Compound; Space group; System; Functional; Result; lab value
intermetallic MnCo5Zn2; I4/mmm; (100) face, slab thickness = 4.0 Å; PBEsol+DMFT; calculated band gap 0.00 eV; -
ruthenium silicide (Ru2Si); C2/m; (001) face, slab thickness = 21.7 Å; DFT (PBEsol); work function 4.75 eV; -
intermetallic V5Au; Cmmm; (100) face, slab thickness = 4.4 Å; DFT (PBEsol); surface energy 2.45 J/m²; -
cesium scandium cadmium chloride (CsScCdCl6); P312; (11-20) face, slab thickness = 13.3 Å; DFT (LDA); electron affinity 4.21 eV; -
intermetallic Au3Cu5; Cmmm; neutral point defect V_Cu (site 1 of 3), 32 atoms/cell; hybrid DFT (HSE06); density of states within about 0.4 eV of the Fermi level 0.218 states/eV per atom; -
half-Heusler HfIrAs; -; -; DFT (r2SCAN); "longitudinal speed of sound in a polycrystal 4.501 km/s; transverse speed of sound in a polycrystal 2.237 km/s; elastic Debye temperature 281.0 K"; -
lanthanum fluorosulfide; P-6m2; -; DFT (r2SCAN); volume 19.9 Å³ per atom; LaSF (P4/nmm): volume 19.09 Å³/atom (diffraction)
intermetallic Ta2Pt4Ni3; -; (001)-oriented film, film thickness ~8 Å, plane indexed on the ordered lattice, Cu replacing the outermost Ni atoms; v2-sregTM; work function 4.97 eV; -
intermetallic Fe5Ir; Cmmm; -; OFR2; magnetic moment 2.23 μB per atom; -
manganese iron boride (MnFeB2); Amm2; (010) face, slab thickness = 8.7 Å; MS-PBEl; work function 4.19 eV; -
antifluorite magnesium germanide; -; point defect Ga_Mg, on 1 of 16 sublattice sites; DFT (r2SCAN); "lattice constant a 6.342 Å; mean distance from the doped site to its 4 nearest neighbours 2.721 Å; change in volume per atom -0.540 %"; -
TiSn3S5Se3; P1; neutral point defect V_S (site 5 of 5), 24 atoms/cell; rVV10; density of states within about 0.4 eV of the Fermi level 0.241 states/eV per atom; -